Within HSE06@PBE, a (100) slab of PbFCl-type LaOCl (6.2 Å film) is found to have an ionization potential of 6.5 eV.
Within PBE, Vac$_\text{N}^{0}$ (site 1 of 3) in ordered Hf$_{0.2}$Ti$_{0.8}$N in R$\bar{3}$m, No. 166 (40-atom cell, from the pure elements) (remark: doubtful: it includes the strain energy of another functional's geometry) is found to have a formation energy of 3.0 eV.
Within PBEsol, As$_\text{P}$ in InAlPSb in R3m, No. 160 (1 in 7) is found to have a substitution energy of -0.1 eV.
Vac$_\text{As}^{0}$ (next to 2 Al and 2 Ga) in ordered Ga$_{0.2}$Al$_{0.8}$As in Imm2, No. 44 (30-atom cell, from the pure elements) was studied in PBEsol, where its formation energy equals 3.6 eV.
Measurements on the (110) surface of GaAs (F-43m) find an ionisation energy of 5.47 eV ((110) face). Within r²SCAN, a (110) slab of cubic GaAs (12.2 Å film) is found to have an ionization potential of 5.2 eV.
Si$_\text{Ge}^{0}$ in Si$_3$GeSn$_2$ in P3m1, No. 156 (24-atom cell) was studied in PBEsol, where its density of states within about 0.4 eV of the Fermi level equals 0.090 states/eV per atom.
Within PBEsol, ordered Si$_{0.5}$Ge$_{0.5}$ in C2/c, No. 15 is found to have a lattice constant a of 7.840 Å, a lattice constant b of 7.840 Å and a lattice constant c of 6.786 Å.
Within PBE, a (110) slab of zinc-blende AlP (9.7 Å film) is found to have an electron affinity of 4.6 eV.
Within PBE, a (010) slab of Mn-Fe-Co compound MnFeCo$_2$ in Immm, No. 71 (4.1 Å film) is found to have a surface energy of 2.1 J/m2.
Within LDA, a 2D sheet of TiSn$_3$S$_7$Se is found to have an electron affinity of 6.3 eV.
Within LDA, a 2D sheet of TiS$_2$ (titanium sulfide) in P$\bar{3}$m1, No. 164 (5 layers) is found to have a density of states within about 0.2 eV of the Fermi level of 0.200 states/eV per atom.
EuGeN$_2$ in P3m1, No. 156 was studied in PET-OMat-S (machine-learned potential), where its bulk modulus equals 83 GPa.